## Ag₃F₇Pd [Cm, No. 8]
r²SCAN results
electronic permittivity: 6.32
ionic permittivity: 4.64
refractive index: 2.51
birefringence: 0.993
reflectance below the gap: 0.186
electronic polarisability: 23.6 Å³ per formula unit

## Ca2Si5N8 [Cc]
HSE06 results
electronic permittivity: 3.92
refractive index: 1.98
birefringence: 0.026
reflectance below the gap: 0.108
electronic polarisability: 21.2 Å³ per formula unit

## VO2 [I4/m]
r²SCAN+U and HSE06 results
electronic permittivity: 5.25
ionic permittivity: 26.9
refractive index: 2.29
birefringence: 0.091
reflectance below the gap: 0.154
electronic polarisability: 5.05 Å³ per formula unit
measured: VO2 (P21/c): electronic permittivity 9.7, refractive index 2.59

## P [Pm]
r²SCAN and r²SCAN+rVV10 results
electronic permittivity: 7.81
ionic permittivity: 0.11
refractive index: 2.79
birefringence: 1.252
reflectance below the gap: 0.224
electronic polarisability: 4.09 Å³ per formula unit
measured: P (black phosphorus, Cmce): size of the birefringence 0.245 (at 520 nm); P (yellow, I-43m): refractive index 2.1168

## BaAl4As2O12 [I4/m]
r²SCAN results
electronic permittivity: 3.33
ionic permittivity: 7.50
refractive index: 1.82
birefringence: 0.024
reflectance below the gap: 0.085
electronic polarisability: 20.5 Å³ per formula unit

## CdK₆O₄ [P6₃mc, No. 186]
r²SCAN results
electronic permittivity: 3.15
ionic permittivity: 6.08
refractive index: 1.77
birefringence: 0.006
reflectance below the gap: 0.078
electronic polarisability: 21.4 Å³ per formula unit

## cubic cesium perchlorate [F4̄3m, No. 216]
HSE06 results
electronic permittivity: 2.08
refractive index: 1.44
birefringence: 0.000
reflectance below the gap: 0.033
electronic polarisability: 7.77 Å³ per formula unit
measured: CsClO4 (Pnma): refractive index 1.479 (at 589 nm)

## MoS₂Se₄W₂ [P3m1, No. 156]
r²SCAN and r²SCAN+rVV10 results
electronic permittivity: 11.2
ionic permittivity: 0.15
refractive index: 3.35
birefringence: 1.450
reflectance below the gap: 0.292
electronic polarisability: 33.8 Å³ per formula unit

## ferric phosphate [Cmcm, No. 63]
HSE06 results
electronic permittivity: 3.72
refractive index: 1.93
birefringence: 0.156
reflectance below the gap: 0.101
electronic polarisability: 7.38 Å³ per formula unit
measured: FePO4 (phase not stated): refractive index 1.75 (at 589 nm, middle principal value)

## Ca₃Si₄Sr₅ [Pm, No. 6]
r²SCAN results
electronic permittivity: 12.3
ionic permittivity: 12.6
refractive index: 3.50
birefringence: 0.064
reflectance below the gap: 0.309
electronic polarisability: 70.2 Å³ per formula unit

## erbium aluminum borate [R32, No. 155]
HSE06 results
electronic permittivity: 3.01
refractive index: 1.73
birefringence: 0.072
reflectance below the gap: 0.072
electronic polarisability: 17.1 Å³ per formula unit

## Mg₂O₈P₂Sr [P3̄, No. 147]
HSE06 results
electronic permittivity: 2.30
refractive index: 1.52
birefringence: 0.002
reflectance below the gap: 0.042
electronic polarisability: 13.4 Å³ per formula unit

## Ag2IF·H2O [P21]
r²SCAN and r²SCAN+rVV10 results
electronic permittivity: 4.56
ionic permittivity: 4.12
refractive index: 2.13
birefringence: 0.378
reflectance below the gap: 0.131
electronic polarisability: 14.2 Å³ per formula unit

## AlBaF₇Zn [P2₁/c, No. 14]
HSE06 results
electronic permittivity: 2.22
refractive index: 1.49
birefringence: 0.019
reflectance below the gap: 0.039
electronic polarisability: 8.71 Å³ per formula unit

## nickel(II) oxide [Fm3̄m, No. 225]
PBEsol+U results
electronic permittivity: 5.80
ionic permittivity: 6.95
refractive index: 2.41
birefringence: 0.000
reflectance below the gap: 0.171
electronic polarisability: 2.68 Å³ per formula unit
measured: electronic permittivity 5.7 (298 K), refractive index 2.27 (bunsenite, rock-salt, at 671 nm), size of the birefringence 0.003 (at 590 nm, thin layer, single antiferromagnetic domain below Néel temperature, optic axis [111], approximate)

## Ba2InSbS5 [Cmc21]
r²SCAN and r²SCAN+rVV10 results
remark: has imaginary modes
electronic permittivity: 6.46
refractive index: 2.54
birefringence: 0.297
reflectance below the gap: 0.189
electronic polarisability: 37.1 Å³ per formula unit
highest polar longitudinal frequency: 344 cm-1

## Sb16Se21S3 [P-1]
r²SCAN and r²SCAN+rVV10 results
electronic permittivity: 14.1
refractive index: 3.76
birefringence: 1.050
reflectance below the gap: 0.336
electronic polarisability: 214 Å³ per formula unit
highest polar longitudinal frequency: 314 cm-1

## BiF₅Mg [C2/c, No. 15]
r²SCAN results
electronic permittivity: 2.41
ionic permittivity: 9.27
refractive index: 1.55
birefringence: 0.061
reflectance below the gap: 0.047
electronic polarisability: 8.02 Å³ per formula unit

## LaYO3 [C2]
HSE06 results
electronic permittivity: 3.66
refractive index: 1.91
birefringence: 0.004
reflectance below the gap: 0.098
electronic polarisability: 9.33 Å³ per formula unit

## As₄Ga₂MgSi [I4̄2m, No. 121]
r²SCAN results
electronic permittivity: 10.3
ionic permittivity: 2.16
refractive index: 3.21
birefringence: 0.052
reflectance below the gap: 0.276
electronic polarisability: 33.4 Å³ per formula unit

## indium(III) sulfide [I4₁md, No. 109]
HSE06 results
electronic permittivity: 4.30
refractive index: 2.07
birefringence: 0.026
reflectance below the gap: 0.122
electronic polarisability: 18.7 Å³ per formula unit
measured: In2S3 (I41/amd): electronic permittivity 6.5; In2S3 (γ, P-3m1): refractive index 2.84 (300 K, Sb-doped)

## manganese(II) hexacyanoferrate(II) [P3̄1m, No. 162]
r²SCAN and HSE06 results
electronic permittivity: 3.55
ionic permittivity: 3.20
refractive index: 1.88
birefringence: 0.148
reflectance below the gap: 0.094
electronic polarisability: 21.8 Å³ per formula unit

## barite-type strontium sulfate
HSE06 results
electronic permittivity: 2.62
refractive index: 1.62
birefringence: 0.011
reflectance below the gap: 0.056
electronic polarisability: 6.45 Å³ per formula unit
measured: refractive index 1.622 (celestine), size of the birefringence 0.009 (celestine, at 589 nm, gamma minus alpha)

## Ag₂In₂S₃Te [C2, No. 5]
r²SCAN and r²SCAN+rVV10 results
electronic permittivity: 7.42
ionic permittivity: 3.09
refractive index: 2.72
birefringence: 0.062
reflectance below the gap: 0.214
electronic polarisability: 34.1 Å³ per formula unit

## CuO₃Y [Pnma, No. 62]
r²SCAN results
electronic permittivity: 9.39
ionic permittivity: 7.49
refractive index: 3.07
birefringence: 0.381
reflectance below the gap: 0.258
electronic polarisability: 9.90 Å³ per formula unit

## CaFNSr [R3m, No. 160]
HSE06 results
electronic permittivity: 3.87
refractive index: 1.97
birefringence: 0.165
reflectance below the gap: 0.106
electronic polarisability: 7.96 Å³ per formula unit

## Cu₂O₅V [Pnnm, No. 58]
r²SCAN and HSE06 results
remark: has imaginary modes
electronic permittivity: 5.99
refractive index: 2.45
birefringence: 0.572
reflectance below the gap: 0.176
electronic polarisability: 15.5 Å³ per formula unit
highest polar longitudinal frequency: 922 cm-1

## Cd(OH)2 [P-3m1]
r²SCAN and r²SCAN+rVV10 results
electronic permittivity: 3.25
ionic permittivity: 4.34
refractive index: 1.80
birefringence: 0.153
reflectance below the gap: 0.082
electronic polarisability: 4.97 Å³ per formula unit
measured: refractive index 1.802 (at 589 nm, in the basal plane)

## BaF₆Os [R3̄, No. 148]
r²SCAN and HSE06 results
remark: has imaginary modes
electronic permittivity: 2.54
refractive index: 1.60
birefringence: 0.045
reflectance below the gap: 0.053
electronic polarisability: 9.31 Å³ per formula unit
highest polar longitudinal frequency: 616 cm-1

## LAO [Imma, No. 74]
HSE06 results
electronic permittivity: 4.18
refractive index: 2.04
birefringence: 0.014
reflectance below the gap: 0.118
electronic polarisability: 6.70 Å³ per formula unit
measured: LaAlO3 (R-3c): refractive index 2 (at 1240 nm, spectroscopic ellipsometry); LaAlO3 (phase not stated): electronic permittivity 4

## Ca3NF3 [Pm-3m]
HSE06 results
electronic permittivity: 2.93
refractive index: 1.71
birefringence: 0.000
reflectance below the gap: 0.069
electronic polarisability: 10.2 Å³ per formula unit

## NaTl2MoF6 [Fm-3m]
r²SCAN+U and HSE06 results
electronic permittivity: 2.85
ionic permittivity: 23.7
refractive index: 1.69
birefringence: 0.000
reflectance below the gap: 0.065
electronic polarisability: 14.5 Å³ per formula unit